Simulation summary

magnesium cadmium zinc oxide (MgCd2ZnO4) in C2/m was studied in DFT-HSE06, where its length of lattice vector a equals 10.62 Å, its b equals 3.152 Å and its unit-cell edge length c equals 5.457 Å.
Within DFT-r2SCAN, Zn substituting for Cd in NiCdF6 in R-3 (1 in 4) is found to have a length of lattice vector a of 4.908 Å, a unit-cell edge length c of 13.69 Å, a ⟨d⟩ from the doped site to its 6 NNs of 2.048 Å and a volumetric strain based on volume per atom of -2.450 %.
Within DFT-r2SCAN, a Ta-for-W substitution (Ta_W) in a sheet of WOF3 (1 out of 4) is found to have a length of lattice vector a of 5.531 Å, a b of 5.554 Å, a vertical distance between the top and bottom atoms of 3.697 Å, a ⟨d⟩ from the doped site to its 6 NNs of 1.942 Å and a relative change in area per atom of 0.635 %.
Within DFT-r2SCAN, F substituting for O (next to 2 Ti) in Pb2ZrTiO6 in Pmm2 (8.33% F) is found to have a length of lattice vector a of 4.242 Å, a b of 8.033 Å, a unit-cell edge length c of 4.085 Å and a volumetric strain based on volume per atom of 0.774 %.
Within DFT-r2SCAN, an Al-for-Zn substitution (Al_Zn) in Cs4CdZnPb2 intermetallic in C2/m (1 out of 4) is found to have a length of lattice vector a of 8.839 Å, a b of 12.14 Å, a unit-cell edge length c of 6.943 Å, a ⟨d⟩ from the doped site to its 2 NNs of 2.697 Å and a volumetric strain based on volume per atom of -0.359 %.
Within DFT-r2SCAN, Ag substituting for Pt in Sr5Pt2Sn in Fmmm (1 in 8) is found to have a length of lattice vector a of 11.74 Å, a b of 11.72 Å, a unit-cell edge length c of 15.39 Å, an average distance from the impurity site to its closest neighbour of 2.788 Å and a volumetric strain based on volume per atom of 1.164 %.
Within DFT-r2SCAN, a Sn-for-Ge substitution (Sn_Ge) in iron gallium germanide (FeGaGe) in Fddd (25% Sn substitution) is found to have a length of lattice vector a of 4.934 Å, a b of 8.658 Å, a unit-cell edge length c of 16.75 Å, a ⟨d⟩ from the doped site to its 15 NNs of 2.972 Å and a volumetric strain based on volume per atom of 4.522 %.
Within DFT-r2SCAN, a Hg-for-Al substitution (Hg_Al) in Ta2AuAl intermetallic in P4/mmm (1 out of 8) is found to have a length of lattice vector a of 2.869 Å, a unit-cell edge length c of 8.260 Å, a ⟨d⟩ from the doped site to its 12 NNs of 2.886 Å and a volumetric strain based on volume per atom of 1.055 %.
barium titanium oxide (Ba3Ti2O6) in I4/mmm was studied in DFT-r2SCAN, where its length of lattice vector a equals 3.987 Å and its unit-cell edge length c equals 21.72 Å.
iron oxide (Fe3O4) in Amm2 was studied in DFT-r2SCAN, where its length of lattice vector a equals 9.840 Å, its b equals 2.780 Å and its unit-cell edge length c equals 9.833 Å.
Within DFT-r2SCAN, zirconium nickel germanide (Zr4Ni7Ge6) in Im-3m is found to have a length of lattice vector a of 7.895 Å.
Within DFT-r2SCAN, Ti5MoC6 in C2/m is found to have a length of lattice vector a of 5.302 Å, a b of 9.188 Å, a unit-cell edge length c of 5.303 Å, a calculated density of 5.554 g/cm^3, a mean nearest-neighbor separation of 2.158 Å and an interaxial angle β in the conventional cell of 109.4 deg.
Within rVV10, a Bi-for-vanadium substitution (Bi_V) in molybdenum vanadium selenide (MoVSe4) in P-3m1 (1 out of 6) is found to have a length of lattice vector a of 3.425 Å, a unit-cell edge length c of 25.91 Å, a ⟨d⟩ from the doped site to its 6 NNs of 2.875 Å and a volumetric strain based on volume per atom of 3.544 %.
Within DFT-r2SCAN, Y2GeMoO8 in I-4 is found to have a length of lattice vector a of 5.094 Å and a unit-cell edge length c of 11.04 Å.
ScNi2Zn10 intermetallic in P-1 was studied in DFT-r2SCAN, where its length of lattice vector a equals 4.961 Å, its b equals 6.530 Å and its unit-cell edge length c equals 6.566 Å.
Experiment gives Sb2Te3 (R-3m) a density of 6.5 g/cm³ (300 K). Sb2Te3 in Fdd2 was studied in DFT-PBEsol, where its length of lattice vector a equals 13.15 Å, its b equals 13.71 Å, its unit-cell edge length c equals 7.103 Å, its calculated density equals 6.493 g/cm^3, its mean nearest-neighbor separation equals 2.958 Å and its closest atom–atom distance equals 2.918 Å.
A Sn-for-Mg substitution (Sn_Mg) (site 1 of 2) in magnesium scandium selenide (Mg3Sc4Se8) in C2/m (1 out of 6) was studied in DFT-PBEsol, where its length of lattice vector a equals 10.88 Å, its b equals 10.88 Å, its unit-cell edge length c equals 7.643 Å, its ⟨d⟩ from the doped site to its 6 NNs equals 2.809 Å and its volumetric strain based on volume per atom equals 2.723 %.
Within DFT-r2SCAN, a Nb-for-Zr substitution (Nb_Zr) (site 1 of 2) in Hf4Zr3Ti intermetallic in Pmn21 (1 out of 12) is found to have a length of lattice vector a of 10.05 Å, a b of 6.363 Å, a unit-cell edge length c of 5.506 Å, a ⟨d⟩ from the doped site to its 12 NNs of 3.124 Å and a volumetric strain based on volume per atom of -0.782 %.
Experiment gives NaReF6 (Fm-3m) a = 8.18 Å (powder X-ray diffraction). sodium rhenium fluoride (NaReF6) in Fm-3m was studied in DFT-r2SCAN, where its length of lattice vector a equals 8.305 Å, its calculated density equals 3.748 g/cm^3, its mean nearest-neighbor separation equals 1.937 Å and its closest atom–atom distance equals 1.890 Å.
beryllium zinc telluride (BeZnTe2) in Cm was studied in DFT-r2SCAN, where its length of lattice vector a equals 13.77 Å, its b equals 4.153 Å and its unit-cell edge length c equals 7.230 Å.
FrAsH in C2/m was studied in DFT-r2SCAN, where its length of lattice vector a equals 12.37 Å, its b equals 5.808 Å and its unit-cell edge length c equals 5.218 Å.
Within DFT-HSE06, a Te-for-S substitution (Te_S) (site 2 of 2) in Cd5OS4 in I-4m2 (1 out of 12) is found to have a length of lattice vector a of 4.114 Å, a unit-cell edge length c of 28.10 Å, a ⟨d⟩ from the doped site to its 4 NNs of 2.762 Å and a volumetric strain based on volume per atom of 2.219 %.
Within DFT-PBEsol, InSnBi intermetallic in P3m1 is found to have a length of lattice vector a of 3.419 Å and a unit-cell edge length c of 8.224 Å.
Within DFT-r2SCAN, CdSe in Fm-3m is found to have a length of lattice vector a of 5.696 Å.